{"compound": "CdInPTe", "space_group": "R3m, rhombohedral", "method": "HSE06", "computed band-gap energy [eV]": 0.59}
{"compound": "AgSbO3", "space_group": "Pn-3, cubic", "system": "element: Ag, temperature: 600, vacancies: 0", "method": "PET-MAD corrected by r2SCAN, by classical dynamics", "log Dtr (or upper bound) for Ag in the ideal lattice at T = 600 K [log₁₀ of cm²/s]": -4.98, "base-10 logarithm of the silver ion conductivity (or its upper limit) in the pristine crystal at 600 K from molecular dynamics using a DFT-corrected interatomic potential [S/cm]": -0.17, "Arrhenius barrier E_act for Ag diffusion in the ideal crystal, by MD with a DFT-corrected force field [eV]": 0.10}
{"compound": "Sr7MgBi4I4", "space_group": "Pc, monoclinic", "method": "r2SCAN+rVV10", "shear modulus of elasticity [GPa]": 15, "Young's modulus E [GPa]": 38}
{"compound": "Bi2MgS4", "space_group": "C2/m, monoclinic", "method": "HSE06", "volume [Å^3/atom]": 26.6}
{"compound": "CuBSe2", "space_group": "Pna21, orthorhombic", "method": "r2SCAN+rVV10", "heat of formation [eV per atom]": -0.19}
{"compound": "FePd", "space_group": "P4/nmm", "system": "(001) surface", "method": "r2SCAN", "work function φ [eV]": 4.65}
{"compound": "orthorhombic Ta3N5", "method": "the RPA on formation and cohesion (on r2SCAN's orbitals)", "formation energy in the random phase approximation [eV per atom]": -1.06, "atomisation energy per atom within the random phase approximation (RPA) [eV per atom]": 7.07, "lab value": "formation enthalpy = -849.8 kJ/mol, or -1.101 eV/atom (powder, high-temperature oxide melt drop solution calorimetry)"}
{"compound": "Bi2Mn4O17", "space_group": "P-1, triclinic", "method": "HSE06", "computed band-gap energy [eV]": 2.21}
{"compound": "Ta3C2", "space_group": "Fddd, orthorhombic", "method": "r2SCAN", "net magnetization [μB per atom]": 0.00}
{"compound": "NbCuAg(10-11)", "space_group": "P-6m2, hexagonal", "method": "r2SCAN", "surface energy [J m⁻²]": 1.75}
{"compound": "La2O(001)", "space_group": "P4/mmm, tetragonal", "method": "r2SCAN", "surface energy [J m⁻²]": 0.77}
{"compound": "TaNi6Te2", "space_group": "I4mm, tetragonal", "method": "r2SCAN", "Wulff-averaged surface energy [J m⁻²]": 0.74, "fraction of the Wulff shape covered by the predominant {hkl} family [%]": 62, "ECS flatness": 3.48, "degree of elongation of the equilibrium particle shape": 1, "Wadell sphericity of the Wulff polyhedron": 0.72, "nanoparticle formation energy (size 5 nm) [eV per atom]": -0.099}
{"compound": "RaAgAuGeS4", "space_group": "P21, monoclinic", "method": "HSE06", "computed band-gap energy [eV]": 2.07}
{"compound": "LiZr2Ta2C3O2", "space_group": "R-3m, rhombohedral", "method": "r2SCAN", "D_calc [g/cc]": 9.06, "E_compound − E_competing phases [meV per atom]": 44, "E_coh [eV per atom]": 7.40, "density of states at the Fermi energy [per eV per atom]": 0.27}
{"compound": "NiAl2S4", "space_group": "P-3m1, trigonal", "method": "r2SCAN+rVV10", "net magnetization [μB per atom]": 0.00}
{"compound": "Mo2Co3Si Laves phase", "method": "PBEsol", "net magnetization [μB per atom]": 0.00}
{"compound": "Sc3Ta2Pb2B8", "space_group": "R-3m, rhombohedral", "method": "r2SCAN", "volume [Å^3/atom]": 12.6}
{"compound": "GaS", "space_group": "R3m, rhombohedral", "method": "HSE06", "computed band-gap energy [eV]": 2.59, "lab value": "GaS (3-layer polytype, R3m): band gap = 2.53 eV (nanostructure, optical)"}
{"compound": "AgS2", "space_group": "C2/m", "method": "r2SCAN+rVV10", "volume [Å^3/atom]": 21.2}
{"compound": "Sc8Zr4Ti8N19", "space_group": "R-3m", "method": "r2SCAN", "D_calc [g/cc]": 5.32, "E_compound − E_competing phases [meV per atom]": 47, "E_coh [eV per atom]": 6.70, "density of states at the Fermi energy [per eV per atom]": 0.33}
{"compound": "La3Bi5O8I8", "space_group": "Cmm2, orthorhombic", "method": "HSE06", "computed band-gap energy [eV]": 3.19}
{"compound": "Sc3Mg12Si", "space_group": "P21/m, monoclinic", "method": "r2SCAN", "D_calc [g/cc]": 2.10, "E_compound − E_competing phases [meV per atom]": 53, "E_coh [eV per atom]": 2.42, "density of states at the Fermi energy [per eV per atom]": 0.48}
{"compound": "Cs3YRu4Si2P2", "space_group": "P4/mmm, tetragonal", "method": "r2SCAN+rVV10", "volume [Å^3/atom]": 30.5}
{"compound": "ZnAl2GeP4(102)", "space_group": "I-42m, tetragonal", "system": "slab: large", "method": "the study of adsorption in HSE06 (starting from r2SCAN's structures)", "H adsorption energy (HSE06) [eV]": -0.26}
{"compound": "wurtzite-derived Mg2PN3(110)", "method": "r2SCAN", "surface energy [J m⁻²]": 1.87}
{"compound": "antiperovskite Co3ZnN", "system": "nonmagnetic calculation", "method": "r2SCAN", "D_calc [g/cc]": 8.53, "E_coh [eV per atom]": 4.02, "density of states at the Fermi energy [per eV per atom]": 1.162}
{"compound": "RbNi6In3Sb2", "space_group": "P-3m1, trigonal", "method": "r2SCAN+rVV10", "bulk modulus [GPa]": 55}
{"compound": "ZnBe4Te5", "space_group": "Cmc21, orthorhombic", "method": "r2SCAN", "net magnetization [μB per atom]": 0.00}
{"compound": "Bi17Se2", "space_group": "R-3m, rhombohedral", "method": "r2SCAN+rVV10", "D_calc [g/cc]": 9.51, "E_compound − E_competing phases [meV per atom]": 14, "E_coh [eV per atom]": 2.63, "density of states at the Fermi energy [per eV per atom]": 0.22}
{"compound": "Li2Y(BH4)S2", "space_group": "P3", "method": "r2SCAN0", "computed band-gap energy [eV]": 4.43}
{"compound": "Mn2GeO6", "space_group": "Pmma", "method": "r2SCAN", "largest atom-resolved magnetic moment [μB]": 2.42, "spontaneous magnetization [T]": 0.00, "energy gain of the FM state over the most stable alternative spin configuration [meV per magnetic atom]": -49}
{"compound": "LiC2(0001)", "space_group": "P6/mmm, hexagonal", "method": "r2SCAN", "remark": "perhaps lowered by a distortion", "surface energy [J m⁻²]": 0.38}